{"formula": "Ba3InSe4Cl", "sg": "I4/mcm", "xc": "DFT-HSE06", "net magnetic moment [μB/atom]": 0.00}
{"formula": "Th₂BI₂", "sg": "R3̄m, rhombohedral", "xc": "rev-vdW-DF2", "density [g/cm³]": 7.88, "energy above competing phases [meV/atom]": -27, "states at Fermi level [per eV per atom]": 0.48}
{"formula": "BaCuScTe₃", "sg": "Cmcm, orthorhombic", "xc": "DFT-r2SCAN", "density [g/cm³]": 5.88, "energy above competing phases [meV/atom]": -23, "cohesive energy [eV/atom]": 4.16}
{"formula": "BaB₂Se₆", "sg": "Cmce, orthorhombic", "measured": "volume 24.85 Å³/atom (diffraction)", "xc": "DFT-r2SCAN", "volume [Å³/atom]": 25.7}